DFT results

## ordered Sb2Te0.5Se2.5 (space group Cm)
r²SCAN+D3(BJ) results
average volume per atom: 28 Å³ per atom

## CNRu2W2 (space group I-4m2)
SevenNet-l3i5 (machine-learned potential) results
average volume per atom: 12 Å³ per atom

## As3In4N (space group P3m1)
PET-MAD-S 1.6 (machine-learned potential) results
average volume per atom: 25 Å³ per atom

## Hf2S4SeSnTe (space group Cm)
DFT (LDA) results
average volume per atom: 24 Å³ per atom

## ordered AlP0.5Sb0.5 (space group Pmn21)
DFT-r2SCAN results
average volume per atom: 25 Å³ per atom

## Co3Ta (space group I4/mmm)
DFT-PBEsol results
average volume per atom: 12 Å³ per atom
experiment: Co3Ta (Pm-3m): volume 12.36 Å³/atom (diffraction)

## HfMnPtRh (space group F-43m)
DFT-HSE06 results
average volume per atom: 16 Å³ per atom

## Pb2S2Se3Zn3 (space group R3m)
DFT (LDA) results
average volume per atom: 26 Å³ per atom

## BeCdHgTe3 (space group Imm2)
DFT-r2SCAN results
average volume per atom: 31 Å³ per atom

## HgCd3S4 (space group P-4m2)
DFT (LDA) results
average volume per atom: 24 Å³ per atom

## hexagonal FeGe (space group P6/mmm), uniaxially strained by -1.2% along [1-100]
DFT-r2SCAN results
average volume per atom: 15 Å³ per atom
experiment: unstrained FeGe (P213): volume 12.89 Å³/atom (diffraction)

## ordered Si0.5Ge0.125Sn0.375 (space group R3m), (0001) plane strained biaxially by +1%
PET-OMAD-S (machine-learned potential) results
average volume per atom: 26 Å³ per atom